Computed values

[PBE0@PBE] ordered Hf0.75Zr0.25Se2 in C2/m, isolated sheet, 2 layers thick: valence band maximum below the vacuum level = 6.3 eV
[PBEsol] PbO, Al_{Pb} defect in a sheet, 25% Al doping (remark: doubtful): valence band maximum below the vacuum level = 2.7 eV
[r2SCAN+D3(BJ)] ordered CdSe0.25Te0.75 in Cm, (010) surface plane, 9.2 Å thick film: valence band maximum below the vacuum level = 5.8 eV
[PBE] matlockite PbFCl in P4/nmm, (100) surface plane, 4.0 Å thick film: valence band maximum below the vacuum level = 7.2 eV
[PBE+U] Sr2HfTiO6 in I4/m, (100) surface plane, 11.3 Å thick film: valence band maximum below the vacuum level = 5.8 eV
[PBE] HfZr2S6 in P-3m1, (11-20) surface plane, 9.3 Å thick film: valence band maximum below the vacuum level = 5.1 eV
[PBEsol] ordered AlAs0.5Sb0.5 in R3m, (11-20) surface plane, 4.2 Å thick film: valence band maximum below the vacuum level = 5.4 eV
[HSE06@PBE] alpha-quartz SiO2, (0001) surface plane, 5.5 Å thick film: valence band maximum below the vacuum level = 9.7 eV [measured: SiO2 (amorphous): ionisation energy = 9.4 eV]
[HSE06] ZnGeAs2, (110) film, about 8 Å thick, with P for the outermost As: valence band maximum below the vacuum level = 5.4 eV
[rev-vdW-DF2] ordered MoS1.5Se0.5 in Cm, isolated sheet, 1-layer (remark: doubtful): valence band maximum below the vacuum level = 6.2 eV
[r2SCAN] α-SnSe in Pnma, isolated sheet, 2 layers thick: valence band maximum below the vacuum level = 4.6 eV [measured: SnSe (orthorhombic (GeS-type, Pnma)): ionisation energy = 4.92 eV ((100) face, XPS secondary cut-off)]
[PBE+D3(BJ)] hexagonal GeO2, (0001) surface plane, 5.7 Å thick film: valence band maximum below the vacuum level = 8.1 eV
[TPSS] altaite (PbTe), (001) surface plane, 12.9 Å thick film (remark: doubtful: the k-points may have missed a band edge, or a crossing of bands): valence band maximum below the vacuum level = 4.6 eV [measured: PbTe (Fm-3m): ionisation energy = 5 eV (sum of gap and electron affinity)]
[PBE+D3(BJ)] In5P3Sb2 in R3m, (11-20) surface, 4.3 Å film: valence band maximum below the vacuum level = 5.1 eV
[PBE+D3(BJ)] MoSTe in Cm, sheet, 2 layers (remark: doubtful): valence band maximum below the vacuum level = 4.5 eV
[PBEsol] fluorite CdF2 in Fm-3m, (111) surface, 12.5 Å film: valence band maximum below the vacuum level = 8.3 eV [measured: CdF2 (Fm-3m): ionisation energy = 11.7 eV (photoemission threshold, UPS)]
[HSE06] Cs2FI in P4/mbm, (100) surface plane, 17.4 Å thick film: valence band maximum below the vacuum level = 3.9 eV
[LDA] YSc2AlN4 in R3m, (11-20) surface plane, 7.9 Å thick film: valence band maximum below the vacuum level = 3.5 eV
[PBEsol] wurtzite GaAs, (10-10) surface plane, 10.4 Å thick film: valence band maximum below the vacuum level = 4.9 eV [measured: GaAs (F-43m): ionisation energy = 5.5 eV (photoemission threshold)]
[PBE+D3(BJ)] BiSbI6 in R3, isolated sheet, 3 layers thick: valence band maximum below the vacuum level = 6.1 eV
[PBEsol] Ba2ZnMoO6 in Fm-3m, (110) surface plane, 5.8 Å thick film: valence band maximum below the vacuum level = 5.0 eV
[PBEsol] Pb3SeTe2 in P-3m1, (10-10) surface plane, 7.8 Å thick film: valence band maximum below the vacuum level = 4.7 eV
[LDA] YOCl in P4/nmm, (101) surface plane, 13.2 Å thick film: valence band maximum below the vacuum level = 6.4 eV
[PBEsol] ordered Hf0.5Zr0.5O2 in Pc, (010) surface plane, 15.7 Å thick film: valence band maximum below the vacuum level = 7.3 eV